Computed values

Within r2SCAN, the point defect Ti_{In} in Ag2 F7 In1 Mg1 (space group Imma, orthorhombic) (substituted fraction x = 1/4) is found to have an energy of substitution of -3.46 eV.

Within HSE06, the (010) surface of BiSO3F (space group P21/m) (7.1 Å film) is found to have an EA of 2.72 eV.

Pd2TlSe3 (space group P-3m1) was studied in r2SCAN (remark: doubtful: two programs disagree under PBEsol), where its c-axis length equals 5.972 Å.

Within PBEsol, Gd1 Ge1 Sc1 (space group I4/mmm, tetragonal) is found to have a unit-cell parameter a of 4.193 Å, a c-axis length of 15.55 Å, a crystallographic density D_x of 6.678 g/cm^3, a ⟨d_NN⟩ of 2.930 Å and a minimum interatomic distance of 2.868 Å. Experimentally, it has a = 4.256, c = 15.524 Å (powder X-ray diffraction).

The (11-20) surface of Po (space group R-3m) (11.9 Å film) was studied in SG4 (remark: doubtful), where its near-Fermi-level density of states (DOS, window half-width ≈ 0.2 eV) equals 0.473 states/eV per atom.

Ru1 V4 W1 (space group P4/mmm, tetragonal) was studied in r2SCAN+SOC (remark: doubtful: it includes the strain energy of another functional's geometry), where its E_f equals -0.25 eV/atom.

Within r2SCAN, Pt substituting for Pd (site 2 of 3) in NbPd5 (space group C2/m) (20% Pt) is found to have a unit-cell parameter a of 4.827 Å, a b of 8.375 Å, a c-axis length of 4.799 Å, a ⟨d⟩ from the doped site to its 12 NNs of 2.785 Å and a volumetric strain based on volume per atom of 0.517 %.

Within r2SCAN+rVV10, Ga substituting for Si (site 2 of 2) in Co6Hf2ZrSi6 (space group Fmmm) (1 in 18) is found to have an energy of substitution of 1.18 eV.

Ga1 In3 Mg12 Zn2 (space group P-6, hexagonal) was studied in SevenNet-0 (machine-learned potential), where its modulus of rigidity (Hill average) equals 9.73 GPa, its Young's modulus (Voigt–Reuss–Hill average) equals 27.02 GPa, its largest normal-mode wavenumber at the simulation cell's Brillouin-zone center equals 221.8 1/cm, its formation energy referenced to the P-62m phases of Mg6ZnGa2 and Mg6ZnIn2 equals -0.417 meV per atom, its VRH Poisson's ratio equals 0.389 and its longitudinal sound velocity v_l (polycrystalline) equals 3.876 km/s.

A thin film exposing the (10-11) face of Co5 Te6 (thickness ~11 Å, Se replacing the outermost Te atoms) was studied in N12, where its calculated E_gap equals 0.00 eV.

Within PBEsol, the point defect Zn_{Mg}^{0} (site 3 of 3) in Cd1 Mg3 S6 Zn2 (space group Cm, monoclinic) (36-site supercell, all Δμ = 0 relative to the elemental phases) is found to have an energy of formation of 1.19 eV.

Within PBEsol, the (11-20) surface of Ir3Si2 (space group P-3m1) (6.0 Å film) is found to have a work function φ of 5.16 eV.

The (111) facet of AuCu3-type UPb3 (slab thickness = 10.9 Å) was studied in optPBE-vdW (remark: not the ground state; doubtful: the cell isn't fully relaxed), where its work function φ equals 3.95 eV.

Within SevenNet-0 (machine-learned potential), the point defect V_{Te}^{0} (site 1 of 2) in Ba1 Mo6 Te6 (space group P-6, hexagonal) (26-site supercell, all Δμ = 0 relative to the elemental phases) is found to have an energy of formation of 2.18 eV.

Within BEEF-vdW, LaNiSiN (space group P4/nmm) is found to have a near-Fermi-level density of states (DOS, window half-width ≈ 0.2 eV) of 0.492 states/eV per atom.

Within OFR2, the point defect V_{Ag}^{0} (next to 6 Ag and 6 Cu) in Ag6 Al1 Cu5 (space group Amm2, orthorhombic) (36-site supercell, all Δμ = 0 relative to the elemental phases) (remark: doubtful: it includes the strain energy of another functional's geometry) is found to have an energy of formation of 1.03 eV.

The point defect Ge_{Sn} in Nb1 Sn1 Ti2 (space group P4_2/mmc, tetragonal) (substituted fraction x = 1/8) was studied in LDA (remark: doubtful: it includes the strain energy of another functional's geometry), where its energy of substitution equals -0.51 eV.

The point defect V_{Te}^{0} in Ag1 La1 S2 Sr1 Te1 (space group Cmcm, orthorhombic) (36-atom supercell) was studied in r2SCAN, where its maximum atomic displacement in the host lattice equals 0.839 Å.

The (10-10) surface of NiWP2 (space group P63/mmc) (8.6 Å film) was studied in r2SCAN, where its near-Fermi-level density of states (DOS, window half-width ≈ 0.2 eV) equals 0.546 states/eV per atom.

Within PET-OMat-S (machine-learned potential), Co1 Hf1 Si2 Zr1 (space group C2/m, monoclinic) is found to have a K_0 of 159 GPa.

The (110) facet of Hf1 N4 Nb1 Zr2 (space group P4/mmm, tetragonal) (slab thickness = 11.2 Å) was studied in r2SCAN+D3(BJ)-ATM, where its work function φ equals 2.26 eV.

The point defect Mg_{i}^{0} in B1 Li1 Mg1 N2 (space group I-4m2, tetragonal) (45-atom supercell) was studied in GW (G0W0 from PBEsol), where its calculated maximum gap around the Fermi energy equals 2.204 eV and its calculated energy of the lowest unoccupied state relative to the highest occupied state equals 1.449 eV.

The (11-20) surface of CuIrS2 (space group R-3m) (3.6 Å film) was studied in optB86b-vdW, where its work function φ equals 4.92 eV.

Within PBEsol, the point defect Mo_{W} in C2 Ti2 W1 (space group R3m, rhombohedral) (14.3% Mo substitution) is found to have a near-Fermi-level density of states (DOS, window half-width ≈ 0.4 eV) of 0.388 states/eV per atom.

Within r2SCAN0, Zn substituting for In in InSn2Br5 (space group Fmmm) (1 in 4) is found to have a largest local spin magnetic moment μ_spin of 0.444 Bohr magnetons.

Ir substituting for Al (6-fold site) in delta-Pd2Al3 (space group P-3m1) (1 in 18) was studied in HSE06, where its near-Fermi-level density of states (DOS, window half-width ≈ 0.4 eV) equals 0.276 states/eV per atom.

O1 V1 (space group P4/nmm, tetragonal) was studied in r2SCAN+D3(BJ)-ATM, where its near-Fermi-level density of states (DOS, window half-width ≈ 0.4 eV) equals 0.666 states/eV per atom.

Within DSH, the point defect Re_{Ga} in InGaO3 II (substituted fraction x = 1/6) is found to have a largest local spin magnetic moment μ_spin of 3.164 Bohr magnetons.

Within OFR2, the point defect Ta_{Al}^{0} in Al1 Ta1 Y1 (space group P4/nmm, tetragonal) (24-atom supercell) is found to have a near-Fermi-level density of states (DOS, window half-width ≈ 0.4 eV) of 0.925 states/eV per atom.

Within HSE06, the (10-10) facet of Ge1 Ni4 Si1 Sr2 (space group P-3m1, trigonal) (slab thickness = 7.0 Å) is found to have a near-Fermi-level density of states (DOS, window half-width ≈ 0.2 eV) of 0.404 states/eV per atom.

Within r2SCAN, the (11-20) facet of Cd1 Hg1 Se1 Te1 (space group R3m, rhombohedral) (slab thickness = 8.9 Å) is found to have a surface energy per unit area of 0.19 J/m2.

A thin film exposing the (101) face of Au1 Fe2 Zr3 (~9 Å thick, indexed on the ordered crystal's axes) was studied in PBEsol+DMFT, where its largest paramagnetic-state d-shell local moment at long times equals 0.413 Bohr magnetons, its highest instantaneous on-site magnetic moment of the d electrons equals 1.775 Bohr magnetons and its quasiparticle mass enhancement 1/Z equals 1.330.